derived from HSE06, and from the study of doping limits (r2SCAN+rVV10, against HSE06's band edges) gives CuHgInTe3 (space group I-42d) a doping-limit window width of 0.45 eV. DFT-r2SCAN predicts that Sr5Rh14B10(113) surface (space group Fmmm) has a work function of 3.11 eV. HSEsol predicts that Cu2HgSnTe2Se2 (space group C2) has a computed smallest direct gap of 0.39 eV, a computed Eg (with SOC) of 0.26 eV and a ρ of 6.73 g/cm³. DFT-r2SCAN predicts that Os3PtAl4(001) surface (space group Pmmm) has a surface energy σ of 2.33 J/m^2. r2SCAN+rVV10 gives CsSnSbTe3 (space group P3m1) a cell volume per atom of 36.6 Å³ per atom. DFT-r2SCAN gives the (210) surface of Lu2Pd2Sn (space group P4/mbm) a work function of 4.16 eV. Measurements on CaSi2 (I41/amd) find a density of 2.58 g/cm³ (α-ThSi2 type, high-pressure high-temperature synthesised form, X-ray diffraction). DFT-r2SCAN gives alpha-ThSi2-type CaSi2 a ρ of 2.61 g/cm³, a cohesion energy of 4.21 eV per atom and a DOS at EF of 0.252 per eV per atom. the study of a defect (r2SCAN+rVV10, against HSE06's band edges) gives Tl_Zn in ordered ZnTe0.75Se0.25 (space group P-43m) a defect formation energy at mid-gap under the most favorable growth conditions of 1.03 eV. DFT-r2SCAN gives Nb3AlC2(10-10) surface (space group P6_3/mmc) a work function of 3.95 eV. DFT-r2SCAN gives the (1-10) surface of Pb24HfTi7O40 (space group P1) (remark: perhaps lowered by a distortion) a surface energy σ of 0.50 J/m^2. r2SCAN+rVV10 gives neutral V_Se in InSiSe3 (space group R-3) a net moment change per monovacancy (ΔM_vac) of 0.00 μB. r2SCAN+rVV10 gives RuSbS(010) surface (space group P2_1/c) a valence band maximum below the vacuum level of 4.89 eV. DFT-HSE06 predicts that Sr3La4O9 (space group R3) has a computed smallest direct gap of 4.58 eV, a computed Eg (with SOC) of 4.54 eV, a ρ of 5.40 g/cm³ and a formation energy with respect to competing phases of 110 meV atom⁻¹. When CaZnOS (P63mc) is measured, the band gap is 3.7 eV (experimental value quoted from Sambrook et al. 2007). DFT-HSE06 gives CaZnOS (space group P6_3mc) a computed bandgap of 4.11 eV. Experimentally, CaAl4O7 (C2/c) has a formation enthalpy of -4004 kJ/mol (298 K). DFT-r2SCAN predicts that grossite (CaAl4O7) has a formation enthalpy of -3.32 eV per atom. the study of doping limits (r2SCAN+rVV10, against HSE06's band edges) gives ZnIn2SnP4 (space group I-4) a p-type Fermi level limit above Ev of 0.33 eV and an n-type doping limit (E_CBM − EF) of 0.226 eV. DFT-r2SCAN gives Zr2FeNiSb2 (space group R3m) a ρ of 7.93 g/cm³, a formation energy with respect to competing phases of -33 meV atom⁻¹ and a cohesion energy of 4.98 eV per atom. DFT-r2SCAN predicts that the (105) surface of Sc5SbSe4 (space group Immm) has a surface energy σ of 0.45 J/m^2. DFT-r2SCAN predicts that Y3Ag4Al4 (space group Immm) has a rigidity modulus of 45 GPa and an elastic modulus of 115 GPa. DFT-r2SCAN predicts that Ti4VN4(001) surface (space group I4/m) has an E_ads(F) from r2SCAN of -1.929 eV. RPA, on RPBE's structures gives Tb4Ir7Ge6(110) surface (space group Im-3m) a CO adsorption energy E_ads calculated within the random-phase approximation (RPA) of -1.84 eV. DD-RSH-CAM with spin-orbit coupling gives MoSb2O6 (space group P-1) a computed bandgap of 2.89 eV. r2SCAN+rVV10 gives SrCuSn2 (space group Cmcm) a ρ of 6.44 g/cm³, a formation energy with respect to competing phases of -13 meV atom⁻¹, a cohesion energy of 3.74 eV per atom and a DOS at EF of 0.31 per eV per atom. DFT-HSE06 gives CaLaMgTaO6 (space group P2_1) a computed smallest direct gap of 6.06 eV and a computed Eg (with SOC) of 5.98 eV. DFT-r2SCAN predicts that Ba6Pd (space group Pnma) has a computed bandgap of 0.00 eV. DFT-r2SCAN predicts that Sr16RuSi7O32(010) surface (space group P1) has a surface energy σ of 0.85 J/m^2. r2SCAN for the defects, against the other code's G0W0 band edges gives Ba7W4O19 (space group C2/m) a p-type pinning level above the G0W0 valence band edge of 1.68 eV and an n-type pinning energy below the G0W0 conduction band minimum of 0.21 eV. r2SCAN+rVV10 gives Hf8ON2 (space group C2/m) a computed bandgap of 0.00 eV. DFT-r2SCAN gives Zn2BeO3(110) surface (space group Cmc2_1) a surface energy σ of 1.26 J/m^2. DFT-r2SCAN gives La3Au3Bi4 (space group I-43d) a cell volume per atom of 28.1 Å³ per atom. DFT-r2SCAN gives the (100) surface of NaBa17Cr12S36 (space group C2) a surface energy σ of 0.65 J/m^2. r2SCAN+rVV10 predicts that C6Te2F12 (space group P2_1/c) has a total magnetic moment per atom of 0.00 μ_B/atom.